## CuHfTiBi₃ [No. 25], under +4.5% shear between [001] and [100]
DFT (PBEsol) results
electronic density of states near the Fermi level (within about 0.2 eV): 0.690 states/eV per atom
elastic strain energy: 4.040 meV/atom
shear component of the stress tensor: 1.295 GPa

## ZrHfSi₂ [No. 47]
RPBE results
electronic density of states near the Fermi level (within about 0.2 eV): 0.453 states/eV per atom
mean Fermi velocity ⟨vF⟩: 4.164 10⁵ m/s

## RuCo2Pt3Ni2 [P4mm]
r2SCAN meta-GGA results
electronic density of states near the Fermi level (within about 0.2 eV): 0.985 states/eV per atom
spin polarisation in the vicinity of the Fermi level: -36.00 %
largest on-site spin moment: 2.123 μ_B

## NbW₄ [No. 69]
DFT-LDA results
electronic density of states near the Fermi level (within about 0.2 eV): 0.420 states/eV per atom

## fluorite-type PtAl2 [Fm-3m]
revPBE results
electronic density of states near the Fermi level (within about 0.2 eV): 0.401 states/eV per atom
mean Fermi velocity ⟨vF⟩: 9.867 10⁵ m/s

## Pt₂STe, isolated sheet, uniaxial strain of +1% parallel to the shortest primitive vector, no Poisson relaxation
WC results
electronic density of states near the Fermi level (within about 0.2 eV): 0.562 states/eV per atom

## Li₄CaCdSn₂ [No. 166]
DFT (PBE) results
electronic density of states near the Fermi level (within about 0.2 eV): 0.273 states/eV per atom

## La2FeCoSi2 [P-4m2], -2.25% biaxial strain in the (001) plane
DFT (PBE) results
remark: doubtful: the average over energy may be far from the value at the Fermi level itself, and can even change the other way
electronic density of states near the Fermi level (within about 0.2 eV): 0.509 states/eV per atom

## MoReS₃Se [No. 156], (0001) plane strained biaxially by +1.5%
optB88-vdW results
electronic density of states near the Fermi level (within about 0.2 eV): 0.484 states/eV per atom

## TaNb2VC2 [Cm], +3.6% uniaxial strain along [100], other dimensions held
DFT (PBEsol) results
electronic density of states near the Fermi level (within about 0.2 eV): 0.396 states/eV per atom

## Sb₄Bi₃Br₃ [No. 12]
DFT (PBE) results
electronic density of states near the Fermi level (within about 0.2 eV): 0.537 states/eV per atom

## AgInCuSn [No. 31], under +3.6% shear between [100] and [010]
DFT-LDA results
electronic density of states near the Fermi level (within about 0.2 eV): 0.347 states/eV per atom
elastic strain energy: 2.732 meV/atom
shear component of the stress tensor: 1.124 GPa

## Ni [Fm-3m]
DFT (PBE) results
electronic density of states near the Fermi level (within about 0.2 eV): 1.672 states/eV per atom
mean Fermi velocity ⟨vF⟩: 2.824 10⁵ m/s
spin polarisation in the vicinity of the Fermi level: -78.92 %
largest on-site spin moment: 0.677 μ_B
expt.: ordered moment = 0.6 μB (for Ni, reduced to saturation at 0 K)

## SiSn [No. 221]
DFT (PBEsol) results
electronic density of states near the Fermi level (within about 0.2 eV): 0.558 states/eV per atom
mean Fermi velocity ⟨vF⟩: 13.59 10⁵ m/s

## HfWN₂ [No. 187]
DFT (PBEsol) results
electronic density of states near the Fermi level (within about 0.2 eV): 0.170 states/eV per atom
mean Fermi velocity ⟨vF⟩: 2.762 10⁵ m/s

## Cr₃Se₄, isolated sheet, uniaxial Δa/a0 = +2%, with a the shortest lattice vector
DFT (PBEsol) results
electronic density of states near the Fermi level (within about 0.2 eV): 0.452 states/eV per atom
spin polarisation in the vicinity of the Fermi level: 95.94 %
largest on-site spin moment: 3.284 μ_B
elastic strain energy: 1.992 meV/atom
uniaxial stress (tension positive): 2.067 N/m